Computed values

With r²SCAN+U, we obtain for FeP$_2$O$_6$ [C2/c] a formation energy from the elements of -2.29 eV/atom. With DFT (r2SCAN), we obtain for Mg3TeO6 [R-3] a bulk modulus K of 137 GPa. With DFT (r2SCAN), we obtain for the (110) facet of monoclinic CoGeO$_3$ a surface formation energy of 0.86 J/m2. With r²SCAN+rVV10, we obtain for CuAlSnSe4 [I-4] a formation energy from the elements of -0.60 eV/atom. With DFT (r2SCAN), we obtain for Mg$_6$SiO$_8$ [Fm-3m] a mean atomic volume of 9.6 Å^3/atom. With DFT (r2SCAN), we obtain for YTh$_2$Si$_2$ [P4/mbm] a calculated E$_g$ of 0.00 eV. With r²SCAN+rVV10, we obtain for the (100) facet of Bi$_3$O$_5$ [C2/m] (remark: perhaps lowered by a distortion) a surface formation energy of 0.55 J/m2. Calculations on ScMn6AlGe5 [P-6m2] with DFT (r2SCAN) yield a G of 97 GPa and a Young's modulus of elasticity of 230 GPa. Calculations on Hf2TiC2 [C2/m] with DFT (r2SCAN) yield a formation energy from the elements of -0.87 eV/atom. Calculations on PtCrO$_4$ [Cmmm] with DFT (r2SCAN) yield a mean atomic volume of 10.2 Å^3/atom. With DFT (r2SCAN), we obtain for Pt$_3$In$_2$ [P6$_3$/mmc] a net magnetic moment μ of 0.00 μB/atom. Calculations on the (11-20) surface of BaCN2 [R-3c] with DFT (r2SCAN) yield a surface formation energy of 0.23 J/m2. With DFT (r2SCAN), we obtain for half-Heusler LiInSn a G of 24 GPa and a Young's modulus of elasticity of 59 GPa. Calculations on Cs2HgTe [Fm-3m] with r²SCAN+rVV10 yield a calculated E$_g$ of 2.08 eV. Calculations on calcite-type ScBO$_3$ with AFQMC on the volume (with the RPA's size correction) yield a bulk modulus from auxiliary-field quantum Monte Carlo of 166 GPa, an AFQMC equilibrium volume of 9.98 Å^3/atom and a volume correction ΔV/V from AFQMC of -0.4 %. In experiments on ScBO3 (R-3c), the bulk modulus is 166 GPa (synchrotron powder XRD in a diamond anvil cell at room temperature) and the volume is 9.93 Å³/atom (diffraction). Calculations on Ti$_3$TaGa$_2$N$_2$ [P3m1] with DFT (r2SCAN) yield a G of 115 GPa and a Young's modulus of elasticity of 286 GPa.